DFT results

Mg2Ge2AsP3 (space group C2) was studied in GGA-PBEsol, where its energy of formation equals -0.3 eV per atom.

2-manganese tetraphosphide (space group P-1) (biaxially strained by +2% in the (010) plane) was studied in r²SCAN, where its theoretical smallest direct gap equals 0.758 eV. When unstrained MnP4 (monoclinic 8-layer (8L), C2/c) is measured, the band gap is 0.28 eV (single crystal, thermal gap, twice the resistivity activation energy, resistivity vs temperature).

AsBa4BiPb2Sb2 (space group Pm) (in the unit cell of Ba4Hg2BiAsSb2) was studied in r²SCAN (remark: without LO-TO splitting), where its top optical phonon equals 162 cm⁻¹.

Within rVV10, Mo2S5SeTi (space group P3m1) is found to have a lowest optical phonon at the zone centre (negative if imaginary) of 24.07 cm⁻¹.

Within r²SCAN, Fr2Ga2Sb2O (space group C2/m) is found to have an energy of formation of -0.8 eV per atom.

Within PET-MAD-S 1.6+D3(BJ) (machine-learned potential), Al2GaInN4 (space group C2/m) (under an applied pressure of 7.5 GPa) is found to have a volume of 9 Å³ per atom.

Within HSE06+D3, SeOF2 (space group P21/m) (at 4 GPa) is found to have a lattice constant a of 3.859 Å, a lattice constant b of 6.904 Å, a lattice constant c of 4.393 Å, a density of 4.033 g/cm³, a mean distance to the nearest neighbour of 1.668 Å and a shortest distance from F to its first shell of neighbours of 1.757 Å.

Within GGA-PBEsol, AsMgP7Sr4 (space group Cm) is found to have a mean electron mass of 0.41 electron masses.

wurtzite cadmium(II) sulfide (space group P63mc) (-1% strain applied along the [0001] axis) was studied in AM05, where its volume equals 25 Å³ per atom. As measured, unstrained CdS (P63mc) has a volume of 25.12 Å³/atom (diffraction).

CoMoTiV (space group F-43m) was studied in SG4, where its volume equals 13 Å³ per atom.

Within HISS, GePb5Sn2 (space group P3m1) is found to have a bulk modulus of 38 GPa.

AlGaO3SZn (space group P1) was studied in r²SCAN, where its energy of formation equals -2.0 eV per atom.

Within r²SCAN, Al2As3In3Sb2 (space group R3m) (biaxially strained by +1.5% in the (10-10) plane) is found to have a lowest optical phonon at the zone centre (negative if imaginary) of 30.47 cm⁻¹.

perovskite rubidium calcium hydride was studied in G0W0+BSE, where its binding energy of the lowest direct exciton equals 0.659 eV and its refractive index at 589 nm with excitons equals 1.777.

Within HSE, CaPd2Zn2 (space group I4/mmm) is found to have a volume of 19 Å³ per atom.

Bi3O4Se2Y (space group Amm2) (biaxially strained by -0.5% in the (001) plane) was studied in r²SCAN, where its longest distance from Se to its first shell of neighbours equals 3.852 Å and its strain normal to the (001) plane equals 0.328 %.